First-principles data

compound & space group & case & functional & remark & calculated band gap [eV] & lab value \\
\hline
Bi₄GeS₇ & P3̄m1 & - & r2SCAN+rVV10 & - & 0.96 & - \\
Pd4Te3I4 & P-1 & - & HSE06+D3 & - & 1.10 & - \\
Bi2Si3O9 & P63/m & - & DD-RSH-CAM with spin-orbit coupling & - & 6.27 & - \\
Sr24Hf3SiO32 & Pm-3m & - & HSE06 hybrid DFT & - & 4.24 & - \\
Zn₁₅Y₂Li₂ & R3̄m & - & r2SCAN meta-GGA & - & 0.00 & - \\
MgCd7O8 & P3m1 & - & DD-r2SCANH with spin-orbit coupling & - & 1.76 & - \\
In₇Mg₈SbSe₁₆S₄ & P3m1 & - & HSE06+D3 & - & 0.95 & - \\
Ru₃FeBa₁₂O₂₈ & P1 & - & HSE06 hybrid DFT & - & 0.33 & - \\
WCo & P63/mmc & - & r2SCAN meta-GGA & - & 0.00 & - \\
SnNiY & Pnma & - & r2SCAN meta-GGA & - & 0.00 & - \\
ordered Ba₀.₅Ca₀.₅MgPF & P4/nmm & - & HSE06 hybrid DFT & - & 2.30 & - \\
AgBaSF & P4/nmm & - & HSE06 hybrid DFT & - & 2.52 & - \\
Nb₃WP₆O₂₄ & R3 & - & HSE06 hybrid DFT & - & 0.24 & - \\
delafossite CuGaO2 & R-3m & - & HSE06 hybrid DFT & - & 2.50 & band gap = 2.55 eV (powder, optical absorption) \\
RuZr₂₆Hf₂₇N₅₄ & P1̄ & - & r2SCAN meta-GGA & - & 0.00 & - \\
PdCo & Cmcm & - & r2SCAN meta-GGA & - & 0.00 & Pd0.5Co0.5 (alloy): band gap = 0 eV (metallic, no gap) \\
Pd₃Ta₂Se₈ & Pbam & - & r2SCAN meta-GGA & - & 0.80 & - \\
ordered Sr₀.₂Ca₀.₈O & C2/m & - & an optimally tuned hybrid with spin-orbit coupling & - & 6.19 & - \\
molybdomenite (lead selenite) & - & - & HSE06 hybrid DFT & - & 4.03 & band gap = 3.17 eV \\
cadmium telluride & - & start: HSE06 & GW (G₀W₀@HSE06) & - & 1.96 & band gap = 1.44 eV (cubic, direct) \\
Al₃₁TlN₃₂ & P4̄3m & - & r2SCAN meta-GGA & - & 3.85 & - \\
ZrGe₂O₆ & Pbcn & - & HSE06 hybrid DFT & - & 4.91 & - \\
AlHo₂Si₂ & Immm & - & r2SCAN meta-GGA & 4f levels left out & 0.00 & - \\
Sc5MnRh6 & Immm & - & r2SCAN meta-GGA & - & 0.00 & - \\
ordered CuGa₀.₅Al₀.₅Te₂ & I4̄ & - & an optimally tuned hybrid with spin-orbit coupling & - & 1.58 & CuGa0.5Al0.5Te2 (alloy, I-42d): band gap = 1.42 eV (nanostructure) \\
PrO(NO3) & Aem2 & - & HSE06 hybrid DFT & 4f levels left out & 4.71 & - \\
Y16Hf15AsO56 & R-3m & - & DFT (PBEsol) & - & 0.19 & - \\
MgTa2O6 & P42/mnm & - & DD-r2SCANH with spin-orbit coupling & - & 5.19 & band gap = 4.28 eV (absorption edge in optical transmission) \\
NbTiBiO₆ & Pna2₁ & - & HSE06 hybrid DFT & - & 3.69 & - \\
ZnSr₂S₃ & Pnma & - & DFT (PBEsol) & - & 2.21 & - \\
tetragonal platinum(II) oxide & - & - & r2SCAN meta-GGA & - & 0.00 & PtO (phase not stated): band gap = 1.3 eV (anodic passive film on the metal) \\
Cu₁₂NbO₁₆P₃ & P3m1 & - & DD-r2SCANH with spin-orbit coupling & - & 1.97 & - \\